ordered In0.75Ga0.25N (space group R-3m), at p = 5 GPa / GFN1-xTB (tight binding) / V/N 12.9 A^3/atom
InGa5Al2P2As6 (space group Fmm2) / DFT-PBEsol / me* 0.06 m_0
Ti3Nb3Pb2 (space group R32) / DFT (LDA) / calculated electronic band gap 0.00 eV
YAg2Si2 (space group I4/mmm) / PET-OMAD-S (machine-learned potential) / lowest zone-centre optic mode frequency (negative when imaginary) 94.41 cm⁻¹
Hf4Ni4BiSb3 (space group Amm2) / r²SCAN+rVV10 / DOS near EF (about ±0.4 eV) 0.558 states/eV per atom / total-energy difference E − E(ordered Fmm2) 2.777 meV/atom
Ru2Ni4CoCu (space group C222), in the Ru2Ir4CoCu lattice / DFT-HSE06 / calculated electronic band gap 0.00 eV
4H-SnS2 (space group P63mc), +2% uniaxial strain along [11-20], other dimensions held / mTASK / strong-absorption onset (α = 10 μm⁻¹) 3.906 eV / optical reflectivity at a wavelength of 589 nm 17.84 % / n(589 nm) 2.463 / imaginary part of the refractive index at 589 nm 0.000 / n(193 nm) 2.673 / imaginary part of the refractive index at 193 nm 0.892 [measured: unstrained SnS2 (P-3m1): refractive index = 2.16 (at 589 nm, least principal value)]
Mg2PdH4 (space group I4/mmm) / DFT-PBEsol (remark: without LO-TO splitting) / maximum zone-center phonon frequency (no LO-TO splitting) 1906 cm⁻¹
bismuth (Bi) (space group Pnma), at p = 6 GPa / optPBE-vdW / V/N 30.0 A^3/atom [measured: Bi (R-3m) at ambient pressure: volume = 35.38 Å³/atom (diffraction)]
Ag2ZnSiSe2Te2 (space group C2), -2% [100] uniaxial strain / WC / calculated smallest direct gap 0.333 eV
ordered SnSe0.5Te0.5, two-dimensional structure / DFT-HSE06 / ionization potential 4.15 eV
Au2CdPbS3Te (space group Cm) / DFT-r2SCAN (remark: doubtful: the cell's symmetry or starting geometry may have kept it from a lower structure) / formation energy per atom -0.18 eV/atom
Cs2Se5 (space group C2/m) / revTPSS (remark: doubtful) / harmonic mean of the directional hole effective masses 0.551 m_0
C10H8N2 (space group P2_1/c) / evGW0@r²SCAN / calculated smallest direct gap 5.830 eV
Si2CP4 (space group Aea2), +1.8% shear deformation between [010] and [100] / DFT-HSE06 / calculated smallest direct gap 1.241 eV / total energy per atom referenced to zero strain 0.161 meV/atom / stress in shear 0.137 GPa
ordered Al2Se2Te0.5S0.5 (space group Pmm2), ε_biax = -3% in the (100) plane / DFT-r2SCAN / calculated smallest direct gap 2.757 eV
V2CrMn (space group P4/mmm) / rSCAN / DOS near EF (about ±0.2 eV) 0.579 states/eV per atom / average vF 4.504 10⁵ m/s
Ti2FeN (space group P6_3/mmc), in the Hf2FeN lattice / DFT (LDA) / DOS near EF (about ±0.2 eV) 0.856 states/eV per atom / spin polarization near EF -4.89 % / largest on-site spin moment 1.669 μ_B / MCA energy (positive for easy-axis anisotropy) -0.086 meV/atom / magnetocrystalline anisotropy energy density (positive for an easy axis) -1.032 MJ/m³ / mL (most magnetic element) 0.071 μ_B
Zn2PtO4 (space group Imma), 46% unlike-species pairs, Imma ordering / DFT (LDA) / total-energy difference E − E(ordered Cmmm) 223.8 meV/atom
NaFeP (space group P4/nmm) / vdW-DF-cx / B0 58 GPa
BaAu2F12 (space group P-4m2) / rev-vdW-DF2 / formation energy per atom -1.56 eV/atom
Zr3Ni3Al2Ga (space group Amm2) / MACE-MPA-0 (machine-learned potential) / lowest zone-centre optic mode frequency (negative when imaginary) 118.3 cm⁻¹
W3CrO12 (space group Cm) / DFT-r2SCAN / V/N 13.7 A^3/atom
FePSe (space group Immm) / DFT-PBEsol / formation energy per atom -0.16 eV/atom
V5W2 (space group R-3m) / DFT-PBEsol / lowest zone-centre optic mode frequency (negative when imaginary) 139.1 cm⁻¹
AgF2H (space group R-3m), ε_biax = +1% in the (0001) plane / DFT-PBEsol (remark: without LO-TO splitting) / maximum zone-center phonon frequency (no LO-TO splitting) 1572 cm⁻¹
C36H30S6 (space group P-1) / rVV10 / formation energy per atom -0.04 eV/atom
PdPt4Ni3 (space group I4/mmm) / BEEF-vdW / V/N 14.2 A^3/atom
VPd3 (space group P6_3/mmc) / DFT-HSE06 (remark: doubtful: it includes the strain energy of another functional's geometry) / formation energy per atom -0.40 eV/atom
PdNiAuIn (space group Pmmm) / rev-vdW-DF2 / V/N 15.7 A^3/atom
Ba3Gd2Se6 (space group I4/mmm) / DFT-PBEsol / formation energy per atom -1.89 eV/atom
TaWMo2S8 (space group Cm) / DFT-r2SCAN / calculated electronic band gap 0.00 eV